DFT results

Formula  Space group  System  experimental value  Method  Remark  Result
Ca2MgSe2F2  R-3m  -  -  HSE06  -  theoretical minimum direct energy gap 3.75 eV; theoretical band gap in the presence of spin-orbit coupling 3.62 eV
monoclinic SnGeP4N8  Pc  (021) face  -  r²SCAN+rVV10  perhaps lowered by a distortion  surface energy σ 1.37 J m⁻²
tetragonal Rb2Ge2Se5  I-42m  -  -  r²SCAN+rVV10  -  smallest vertical gap to the next band up among states near the conduction band edge 0.27 eV; lightest principal electron mass 0.43 m₀; electron effective mass in the heaviest direction 0.52 m₀; splitting between the spin-up and spin-down conduction band minima 0.00 eV; energy separation to the next conduction band at the CBM 0.39 eV; minimum energy spacing between the highest and second-highest valence bands near the band edge 0.15 eV
anatase titanium dioxide  I4_1/amd  -  band gap = 3.2 eV (anatase)  HSE06  -  theoretical energy band gap 3.64 eV
Mg30SnTe32  P-43m  (211) surface  -  r²SCAN+rVV10  -  surface energy σ 0.61 J m⁻²
YCo4B2C  Cmmm  (111) surface  -  r²SCAN  -  surface energy σ 1.95 J m⁻²
K4Ba5Pt4Zn4C12  P-3m1  (0001) surface  -  r²SCAN+rVV10  -  electron work function 2.68 eV
Mn6In2O9  P-31m  -  -  r²SCAN+U  -  formation enthalpy -1.91 eV per atom
monoclinic LiCd4Zn6InS12  P2/m  -  -  r²SCAN+rVV10  -  total magnetic moment per atom 0.00 Bohr magnetons per atom
Ti8O15  P-1  (1-10) surface  -  r²SCAN  -  surface energy σ 1.19 J m⁻²
monoclinic nickel indium niobium oxide (NiIn4Nb5O20)  P2/c  -  -  r²SCAN  -  atomic volume 11.8 Å³ per atom
monoclinic ordered Mg0.8Cd0.2O  C2/m  -  -  r²SCAN  -  modulus of rigidity (G) 103 GPa; E 254 GPa
Ruddlesden–Popper Sr3Sn2O7  Cmc2_1  -  -  evGW0 from r²SCAN  -  minimum vertical QP gap in eigenvalue-only self-consistent GW with fixed W (evGW0) 5.12 eV
monoclinic Y7Ir16AsO48  Cm  -  -  r²SCAN  -  B0 150 GPa
MgCdS2  P-4m2  (112) surface  -  r²SCAN  -  surface energy σ 0.57 J m⁻²
tetragonal Ca3Al2Hf2SiO12  I4_122  site: Ca2  -  PBEsol, at the ground state's structure  -  Ce(III) 5d level depth below EC (est.) 0.68 eV